Calculated properties

CdInAlO4 (space group Imma)
functional: LDA
computed band gap: 1.28 eV

monoclinic WZnO₄
functional: PET-OMat-S (machine-learned potential)
volume: 11.6 Å³ per atom
expt.: volume 11.07 Å³/atom (293 K, diffraction)

WNbGe2Si2 (space group Amm2)
functional: PBE
density of states within about 0.4 eV of the Fermi level: 0.296 states/eV per atom

AgMn₃N (space group P4̄m2, #115), +1% biaxial strain in the (001) plane
functional: PBEsol
strain normal to the (001) plane: -0.566 %

PdCd₂ (space group I4/mmm, #139)
functional: rev-vdW-DF2
density: 9.930 g/cm³
mean distance to the nearest neighbour: 2.812 Å
lattice constant a: 3.237 Å
lattice constant c: 10.57 Å
mean distance from the Cd site to its 4 nearest neighbours: 2.812 Å

PdPtS₄, isolated sheet, +3% biaxial strain in its plane
functional: PBEsol
ionization potential: 6.20 eV

PtHfSe₄ (space group P2/m, #10), -1.2% biaxial strain in the (100) plane
functional: r2SCAN+rVV10
remark: doubtful: so small a gap may close between the k-points
computed band gap: 0.08 eV

Pd₃PtSiGe₃ (space group Pm, #6)
functional: vdW-DF2
energy of formation: -0.25 eV per atom

L12 Ni₃Pt (space group Pm3̄m, #221)
functional: PET-OMat-S (machine-learned potential)
volume: 12.1 Å³ per atom

InGaTe2 (space group I4/mcm), +1.6% uniaxial strain along [001]
functional: PBE
energy relative to the unstrained cell: 1.172 meV/atom
uniaxial stress, positive in tension: 0.823 GPa

AlI₃, isolated sheet, +3% biaxial strain in its plane
functional: PBEsol
electron affinity: 3.87 eV

Pb₂LiKCl₆ (space group P4/mmm, #123)
functional: PBE
mean electron mass: 0.28 electron masses

Ga₂HgS₄ (space group I4̄, #82), at 2 GPa
functional: SevenNet-0 (machine-learned potential)
volume: 22.6 Å³ per atom
expt.: Ga2HgS4 (I-4) at ambient pressure: volume 22.21 Å³/atom (diffraction)

TiPbN₂ (space group P4/nmm, #129), -3.6% biaxial strain in the (100) plane, other dimensions held
functional: PET-OMAD-S (machine-learned potential)
energy relative to the unstrained cell: 36.03 meV/atom
mean in-plane stress, positive in tension: -12.67 GPa

CdAlGaTe4 (space group I-4)
functional: PBE
volume: 33.6 Å³ per atom

LaOCl (space group P4/nmm, #129)
functional: HSE06@PBE
computed band gap: 6.18 eV